DFT results

With MACE-MPA-0 (machine-learned potential), we obtain for cubic Pb3SnO (Pm-3m, No. 221) an incompressibility of 64 GPa. Calculations on α-quartz SiO2 (P3121) with Vashishta (force field) (remark: without LO-TO splitting) yield a highest-frequency Γ mode without LO–TO splitting of 576 1/cm. In experiments on it, the highest zone-centre phonon is 1157 cm⁻¹ (1.5 K, infrared reflectivity fit).